First-principles data

Formula & Space group & Case & experiment & Functional & Remark & V/N [Å3/atom] \\
\hline
Ta$_{2}$SiC & P6$_{3}$/mmc, #194 & - & - & DFT (PBEsol) & - & 13.5 \\
SrV2O6 & C2/m & at 6 GPa & SrV2O6 (Pnma) at ambient pressure: volume = 12.49 Å³/atom (diffraction) & DFT (r2SCAN) & - & 12.2 \\
ErSF & P4/nmm & - & volume = 15.94 Å³/atom (diffraction) & DFT (PBEsol) & not the ground state & 15.6 \\
Si7C & P-4m2 & at 15 GPa & - & hybrid DFT (HSE06) & - & 15.5 \\
ZnCuAuHf & F-43m, #216 & - & - & DFT (r2SCAN) & - & 16.0 \\
NbZrAs & I4/mmm, #139 & (001)-plane biaxial strain: -1.6% & - & HISS & - & 17.7 \\
Ni$_{2}$VNb & Imma, #74 & - & - & DFT (PBEsol) & - & 12.9 \\
BiCa$_{2}$SbO$_{6}$ & R-3, #148 & - & - & DFT (r2SCAN) & - & 14.1 \\